| formula | method | volume [Å³/atom] | lab value |
|---|---|---|---|
| monoclinic nickel diphosphide | r2SCAN+D4 | 14 | volume = 14.59 Å³/atom (diffraction) |